ordered ZrSe1.25S0.75 in Cm by PET-OMat-S (machine-learned potential) (remark: doubtful: it includes the strain energy of another functional's geometry) -> formation energy -1.3 eV/atom
Ga2O2Se in I4/mmm by MACE-MPA-0 (machine-learned potential) -> formation energy -1.1 eV/atom
YGaO3 in R-3c by PBE -> formation energy -2.6 eV/atom
TaSi2C3 in Imm2 by rSCAN (remark: doubtful: it includes the strain energy of another functional's geometry) -> formation energy 0.0 eV/atom
Cs2InTlH6 in Fm-3m by MACE-MPA-0 (machine-learned potential) -> formation energy -0.1 eV/atom
ScIn2GaO6 in R3 by r2SCAN -> formation energy -2.4 eV/atom
α-Si3N4 in P31c by r2SCAN (remark: doubtful: it includes the strain energy of another functional's geometry) -> formation energy -1.3 eV/atom; vs experimental value: formation enthalpy = -828.7 kJ/mol (powder, 298.15 K, fluorine combustion calorimetry)
Ca3Co2Zn2P4 in P-3m1 by PBE -> formation energy -0.7 eV/atom
MgSn5As4 in P-42m by rSCAN (remark: doubtful: it includes the strain energy of another functional's geometry) -> formation energy 0.1 eV/atom
TaVS2 in R-3m by PBEsol -> formation energy -0.6 eV/atom
ordered TiGa0.5Al0.5 in Pmmm by PBE -> formation energy -0.4 eV/atom
Ta2MoC3 in I4/mmm by optB88-vdW (remark: doubtful: it includes the strain energy of another functional's geometry) -> formation energy -0.4 eV/atom
SbGa7PAs7 in Cm by PBE -> formation energy -0.2 eV/atom
ZnGeN2 in P3m1 by LDA -> formation energy -0.5 eV/atom
zinc-blende GeC by LAK (remark: doubtful: it includes the strain energy of another functional's geometry) -> formation energy 0.4 eV/atom
MoAg in P-6m2 by PBE -> formation energy 0.5 eV/atom
MnCoNi2 in Pmmm by rev-vdW-DF2 (remark: doubtful: it includes the strain energy of another functional's geometry) -> formation energy 0.0 eV/atom
CdSnO2 in Cmc21 by LDA (remark: doubtful: it includes the strain energy of another functional's geometry) -> formation energy -1.4 eV/atom
LiErTa in P63/mmc by PBE -> formation energy 0.5 eV/atom
WTe3O12 in Pmm2 by LDA -> formation energy -1.2 eV/atom
MgHfO3 in I4/mcm by r2SCAN (remark: doubtful: it includes the strain energy of another functional's geometry) -> formation energy -3.2 eV/atom
Li3Ge in Fm-3m by PBEsol -> formation energy -0.3 eV/atom
Pt3CoSi4 in Pm by PET-OMat-S (machine-learned potential) -> formation energy -0.6 eV/atom
LaPd2Ge2 in I4/mmm by PBE (remark: doubtful: it includes the strain energy of another functional's geometry) -> formation energy -0.8 eV/atom